First-principles data

VWMo [C2/m]
functional: r²SCAN
remark: metallic, and in good metals electrons carry most of the heat
bulk over shear modulus: 2.51
longitudinal sound speed: 5.73 km/s
transverse sound speed: 2.92 km/s
mean sound speed: 3.27 km/s
Debye temperature: 396 K
minimum lattice thermal conductivity: 1.1 W/(m K)

Sr2InNbO6 [C2/m]
functional: r²SCAN
bulk over shear modulus: 2.27
longitudinal sound speed: 6.54 km/s
transverse sound speed: 3.44 km/s
mean sound speed: 3.85 km/s
Debye temperature: 482 K
minimum lattice thermal conductivity: 1.3 W/(m K)

RuMo2Se4 [P-1]
functional: r²SCAN
bulk over shear modulus: 1.53
longitudinal sound speed: 3.67 km/s
transverse sound speed: 2.17 km/s
mean sound speed: 2.40 km/s
Debye temperature: 256 K
minimum lattice thermal conductivity: 0.57 W/(m K)

BaMn2Bi2 [I4/mmm]
functional: r2SCAN+rVV10
bulk over shear modulus: 2.05
longitudinal sound speed: 2.95 km/s
transverse sound speed: 1.60 km/s
mean sound speed: 1.79 km/s
Debye temperature: 172 K
minimum lattice thermal conductivity: 0.36 W/(m K)
expt.: Debye temperature = 165 K (ThCr2Si2-type tetragonal, single crystal, calorimetric, relaxation calorimetry)

Y3Ru2Al9 [Immm]
functional: r²SCAN
remark: metallic, and in good metals electrons carry most of the heat
bulk over shear modulus: 1.45
longitudinal sound speed: 6.60 km/s
transverse sound speed: 3.96 km/s
mean sound speed: 4.38 km/s
Debye temperature: 495 K
minimum lattice thermal conductivity: 1.2 W/(m K)

wurtzite CdSe [P63mc]
functional: r2SCAN+rVV10
bulk over shear modulus: 3.84
longitudinal sound speed: 3.60 km/s
transverse sound speed: 1.58 km/s
mean sound speed: 1.79 km/s
Debye temperature: 175 K
minimum lattice thermal conductivity: 0.40 W/(m K)
expt.: longitudinal speed of sound = 3.57 km/s (single crystal, low temperature, resonant Brillouin scattering), transverse speed of sound = 1.622 km/s (polycrystal, 295 K, ultrasonic pulse-echo), mean speed of sound = 1.831 km/s (polycrystal, 295 K, ultrasonic pulse-echo), Debye temperature = 180 K

Ti3SnO [Pm-3m]
functional: r²SCAN
remark: metallic, and in good metals electrons carry most of the heat
bulk over shear modulus: 1.80
longitudinal sound speed: 6.18 km/s
transverse sound speed: 3.49 km/s
mean sound speed: 3.88 km/s
Debye temperature: 470 K
minimum lattice thermal conductivity: 1.2 W/(m K)

PbUSiO6·H2O [P21/c]
functional: r²SCAN
bulk over shear modulus: 1.98
longitudinal sound speed: 4.22 km/s
transverse sound speed: 2.32 km/s
mean sound speed: 2.58 km/s
Debye temperature: 331 K
minimum lattice thermal conductivity: 0.91 W/(m K)

Rb2AgI3 [Pnma]
functional: r2SCAN+rVV10
bulk over shear modulus: 2.22
longitudinal sound speed: 2.32 km/s
transverse sound speed: 1.23 km/s
mean sound speed: 1.37 km/s
Debye temperature: 119 K
minimum lattice thermal conductivity: 0.22 W/(m K)

double perovskite LiNd2OsO6
functional: r²SCAN
bulk over shear modulus: 2.04
longitudinal sound speed: 5.06 km/s
transverse sound speed: 2.75 km/s
mean sound speed: 3.07 km/s
Debye temperature: 398 K
minimum lattice thermal conductivity: 1.1 W/(m K)

V2P5O16 [P2/c]
functional: r2SCAN+U
remark: metallic, and in good metals electrons carry most of the heat
bulk over shear modulus: 1.12
longitudinal sound speed: 5.97 km/s
transverse sound speed: 3.81 km/s
mean sound speed: 4.19 km/s
Debye temperature: 519 K
minimum lattice thermal conductivity: 1.3 W/(m K)

Bi3In3S8 [R-3m]
functional: r2SCAN+rVV10
remark: metallic, and in good metals electrons carry most of the heat
bulk over shear modulus: 6.01
longitudinal sound speed: 3.67 km/s
transverse sound speed: 1.35 km/s
mean sound speed: 1.54 km/s
Debye temperature: 154 K
minimum lattice thermal conductivity: 0.40 W/(m K)